First-principles data

Formula; Symmetry; System; Theory; Calculated band gap [eV]; lab value
hexagonal SnSSe; P63mc; +2% biaxial strain parallel to (0001); GW (G₀W₀@PBE); 1.3; SnSSe (alloy, P-3m1): band gap 1.59 eV (nanostructure, diffuse reflectance)
trigonal sodium iron aluminum hydride NaFeAlH6; P312; (0001) in-plane biaxial strain of +1.5%, no out-of-plane cell relaxation; HSE; 3.5; -
orthorhombic Al8P5As3; Amm2; Amm2-ordered, unlike-pair fraction 54%; r²SCAN; 1.6; -
Sr3MnN3; Cmcm; -; GGA-PBEsol; 0.0; -